Computed values

Task: estimate the mBJ result for Sn₂PbGe₂STe₄ (P1).
Answer: electron band mass 0.25 mₑ

Q: What does r2SCAN give for the (11-20) ordered In₀.₇₅Ga₀.₂₅As₀.₂₅Sb₀.₇₅ surface (R3m) (6.7 Å thick layer)?
A: The electron affinity is 4.45 eV.

Q: What does r2SCAN give for Zr3Sc5Fe2Co6 (C2)?
A: The atomic volume is 15.7 A^3/atom.

Q: What does r2SCAN give for a Sn atom occupying a Nb lattice site in sodium niobium fluoride Na₂NbF₆ (P4₂/mnm) (site fraction 1/4) (remark: doubtful)?
A: The ΔE_sub is 1.87 eV.

Task: estimate the BEEF-vdW result for intermetallic WCo₂Pt (I-4m2).
Answer: D(E) averaged from about 0.4 eV below to about 0.4 eV above EF 0.959 states/eV per atom, degree of spin polarisation around EF -35.70 % and highest spin magnetic moment among all atomic sites 1.116 μ_B

Q: What does r2SCAN give for a neutral vacancy on the Mg sublattice (5-fold site) in intermetallic CaMg₄Rh (Pmma) (24-atom host supercell, chemical potentials taken from the elemental phases)?
A: The defect formation enthalpy ΔHf is 1.48 eV.

Q: What does PBEsol give for a neutral vacancy on the Mn sublattice in magnesium manganese nitride Mg₃MnN₃ (P3) (calculated in a cell of 42 atoms) (remark: doubtful)?
A: The net magnetic moment of the simulation cell (spin only) is 3 μ_B and the highest spin magnetic moment among all atomic sites is 1.543 μ_B.

Q: What does HISS give for a Ce atom occupying a vanadium lattice site in L12 VPd₃ (site fraction 1/8)?
A: The D(E) averaged from about 0.4 eV below to about 0.4 eV above EF is 0.367 states/eV per atom, the degree of spin polarisation around EF is 8.51 %, the net magnetic moment of the simulation cell (spin only) is 15.54 μ_B and the highest spin magnetic moment among all atomic sites is 2.351 μ_B.

Task: estimate the r²SCAN+D3(BJ) result for a Rh atom occupying a Zr lattice site in 1T-ZrTe₂ (P-3m1) (site fraction 1/9).
Answer: D(E) averaged from about 0.4 eV below to about 0.4 eV above EF 0.243 states/eV per atom

Q: What does SevenNet-0 (machine-learned potential) give for MgTbNi (Cmcm)?
A: The ΔEf is -0.34 eV per atom.

Task: estimate the PBEsol result for ordered Ba₀.₅Sr₀.₅PtGa (P-3m1).
Answer: D(E) averaged from about 0.2 eV below to about 0.2 eV above EF 0.534 states/eV per atom, Voigt–Reuss–Hill shear modulus 15.33 GPa, modulus of elasticity (Hill average) 42.66 GPa, elastic stiffness coefficient c11 114.8 GPa, elastic stiffness coefficient c12 91.29 GPa and elastic stiffness coefficient c13 43.09 GPa

Q: What does PBEsol give for a neutral vacancy on the Cs sublattice (8-fold site) in cesium osmium oxide Cs₃OsO₄ (I4/mmm) (32-atom host supercell, chemical potentials taken from the elemental phases)?
A: The defect formation enthalpy ΔHf is 1.84 eV.

Q: What does HSE06+D3 give for a freestanding sheet of ordered W₀.₅Mo₀.₅SeTe (Cm) (1L)?
A: The average nearest-neighbor distance is 2.575 Å, the vertical height h between the lowest and highest atoms is 3.641 Å, the length of lattice vector a is 3.376 Å and the lattice parameter b is 5.848 Å.

Task: estimate the rVV10 result for ordered Hf₀.₆Zr₀.₄S₀.₈Se₁.₂ (Cm).
Answer: ΔEf -1.45 eV per atom

Task: estimate the r2SCAN result for a Ti atom occupying a W lattice site in intermetallic Ta₃W (P4/mmm) (site fraction 1/8).
Answer: length of lattice vector a 4.620 Å, c lattice constant 3.269 Å, average distance from the dopant site to its 8 nearest neighbors 2.864 Å and volume change per atom 0.322 %

Q: What does r2SCAN give for a neutral vacancy on the Fe sublattice in lutetium iron silicide LuFe₂Si₂ (I4/mmm) (25-atom host supercell, chemical potentials taken from the elemental phases) (remark: doubtful)?
A: The defect formation enthalpy ΔHf is 0.46 eV.

Task: estimate the SG4 result for neutral N at an interstitial site in molybdenum cobalt silicide MoCo₃Si₄ (R3) (calculated in a cell of 32 atoms).
Answer: D(E) averaged from about 0.4 eV below to about 0.4 eV above EF 0.703 states/eV per atom

Task: estimate the r2SCAN result for ordered PbS₀.₂Te₀.₈ (R-3m).
Answer: ΔEf -0.53 eV per atom

Q: What does r2SCAN give for a neutral vacancy on the Mn sublattice in MnGeO₃ (Cmcm) (calculated in a cell of 30 atoms) (remark: not the ground state)?
A: The highest spin magnetic moment among all atomic sites is 4.383 μ_B.

Task: estimate the r2SCAN result for a neutral vacancy on the Bi sublattice (site 1 of 2) in BaBi₄O₆Cl₂ (I4/mmm) (26-atom host supercell, chemical potentials taken from the elemental phases) (remark: doubtful: it includes the strain energy of another functional's geometry).
Answer: defect formation enthalpy ΔHf 5.01 eV

Q: What does GW (G0W0@r²SCAN) give for the cobalt iodide CoI₃ (R-3)?
A: The calculated energy band gap is 1.95 eV.

Task: estimate the HSEsol result for Ge substituting for As in CsH6AsC2Se2 (C2/c) (1 in 4).
Answer: calculated largest spacing between adjacent energy levels near the Fermi level 1.850 eV, calculated energy gap between occupied and unoccupied states 1.558 eV, net magnetic moment of the simulation cell (spin only) 1 μ_B and highest spin magnetic moment among all atomic sites 0.303 μ_B

Q: What does TASK give for a Sn atom occupying a Sb lattice site in Ca₃SbBr₃ (Pm-3m) (site fraction 1/4)?
A: The net magnetic moment of the simulation cell (spin only) is 1 μ_B and the highest spin magnetic moment among all atomic sites is 0.340 μ_B.

Task: estimate the HSEsol result for a Ge atom occupying a Si lattice site (6-fold site) in titanium tantalum silicide TiTaSi (P31m) (site fraction 1/9) (remark: doubtful: the average over energy may be far from the value at the Fermi level itself, and can even change the other way).
Answer: D(E) averaged from about 0.4 eV below to about 0.4 eV above EF 0.552 states/eV per atom

Q: What does LDA give for the magnesium telluride MgTe (R-3m)?
A: The calculated direct band gap is 2.031 eV.
Experiment gives MgTe (F-43m) a band gap of 3.6 eV.

Task: estimate the r2SCAN result for CsNa₂TaSe₂S₂ (Fmm2).
Answer: CsNa₂TaS₄–CsNa₂TaSe₄ mixing energy (I-42m endmembers as reference) -2.825 meV per atom

Task: estimate the PBEsol result for MoAg3S4 (Fmm2).
Answer: length of lattice vector a 8.015 Å, lattice parameter b 8.024 Å, c lattice constant 10.86 Å, density ρ 5.211 g cm⁻³, average nearest-neighbor distance 2.331 Å and mean interatomic distance between molybdenum and its 4 nearest neighbouring atoms 2.236 Å

Q: What does optPBE-vdW give for a neutral K vacancy in K2GeCl6 (I4/m) (36-atom cell) (remark: doubtful: the moment doesn't fit the electron count, so bands are partly filled on this k-mesh)?
A: The net magnetic moment of the simulation cell (spin only) is 0.586 μ_B and the highest spin magnetic moment among all atomic sites is 0.026 μ_B.

Task: estimate the HISS result for the (11-20) surface of Th2N2Se (P-3m1) (8.0 Å film).
Answer: calculated energy band gap 2.79 eV

Task: estimate the r²SCAN+D4 result for a sheet of Te2Se (P63mc) (4 layers).
Answer: cleavage energy Ecl 0.34 J/m^2

Task: estimate the r²SCAN+D3(BJ)-ATM result for the (0001) intermetallic Cu₃Al surface (P6₃/mmc) (8.4 Å thick layer) (remark: doubtful).
Answer: D(E) averaged from about 0.2 eV below to about 0.2 eV above EF 0.358 states/eV per atom

Task: estimate the rev-vdW-DF2 result for a freestanding sheet of tin oxide Sn₃O₄ (P2₁/c) (2-layer slab).
Answer: electron band mass 0.51 mₑ